Calculated properties

1. lithium fluoride [#225]: vdW-DF-cx (remark: without LO-TO splitting) top optical phonon 313 cm-1; vs experimental value: highest zone-centre phonon 305.2 cm⁻¹